Calculated properties

When RbCuZrSe3 (rubidium copper zirconium selenide) in Cmcm (on the r2SCAN+rVV10 structure) is calculated with r²SCAN0, the computed electronic band gap is 1.85 eV. As measured, it has a band gap of 0.95 eV (diffuse reflectance).

When kotoite-type Mg3(BO3)2 is calculated with PBE0, the computed electronic band gap is 8.01 eV.

When MgB4 (magnesium boride) in Pnma is calculated with r²SCAN-L, the a-axis length is 5.514 Å, the unit-cell parameter b is 4.384 Å and the c is 7.328 Å. When it is measured, a = 5.464, b = 4.428, c = 7.472 Å (diffraction, on the paper's own axes).

When hardystonite (Ca2ZnSi2O7) is calculated with BLYP, the enthalpy of formation is -2.85 eV/atom.

When Ba3Ta2Se9 (barium tantalum selenide) in P2_1/c is calculated with PBE, the a-axis length is 7.429 Å, the unit-cell parameter b is 12.658 Å, the c is 17.851 Å and the unit-cell angle β is 97.01 °. In experiments on Ba3Ta2Se9 (P21/c), a = 7.358, b = 12.374, c = 17.593 Å (monoclinic Ba3TM2Se9 type, 273 K, single-crystal XRD, on the paper's own axes).

We ran BLYP on Cs2KMnF6 (cesium potassium manganese fluoride) in Fm-3m and found that its μ_spin(Mn) is 3.18 μB.

We ran r2SCAN on cubic Hf3N4 and found that its elastic constant C33 is 402 GPa, its elastic constant C44 is 104 GPa and its elastic constant C66 is 104 GPa.

We ran AM05 on CsBi4Te6 (cesium bismuth telluride) in C2/m and found that its a-axis length is 51.861 Å, its unit-cell parameter b is 4.394 Å, its c is 14.512 Å and its unit-cell angle β is 100.96 °. Experimentally, it has a = 51.92, b = 4.402, c = 14.512 Å (single crystal, 293 K, single-crystal X-ray diffraction, on the paper's own axes).

When CsSc(SeO3)2 in Pnma is calculated with LDA, the V/N is 16.1 Å^3/atom. As measured, it has a volume of 17.12 Å³/atom (298 K, diffraction).

When gupeiite (Fe3Si) is calculated with HSE06+D3, the V/N is 11.6 Å^3/atom. When it is measured, the volume is 11.34 Å³/atom (diffraction).

We ran r²SCAN-L on rock-salt ThC in Fm-3m and found that its a-axis length is 5.360 Å. In the lab, it shows a = 5.346 Å (fcc).

When RbPSe6 in Pca21 (on the r2SCAN+rVV10 structure) is calculated with an optimally tuned hybrid with spin-orbit coupling, the computed lowest direct bandgap is 3.09 eV.

When cubic CrN is calculated with vdW-DF3-opt2, the enthalpy of formation is -0.66 eV/atom. In experiments on it, the formation enthalpy is -117 kJ/mol, or -0.606 eV/atom (298 K).

When weissbergite (TlSbS2) in P-1 (on the r2SCAN+rVV10 structure) is calculated with r²SCAN+rVV10 with independent particles and G0W0's gap, at long wavelengths, the refractive index is 2.97 and the birefringence δ is 0.457.

We ran DD-r²SCANH on HoN (holmium nitride) in Fm-3m (on the r2SCAN structure) (remark: 4f levels left out) and found that its computed lowest direct bandgap is 1.35 eV. When HoN (Fm-3m) is measured, the smallest direct gap is 1.48 eV (film, optical spectroscopy).

When Cs2HgSe2 in Pbam is calculated with MS2, the computed lowest direct bandgap is 2.34 eV. In the lab, it shows a band gap of 2.9 eV (powder, diffuse reflectance).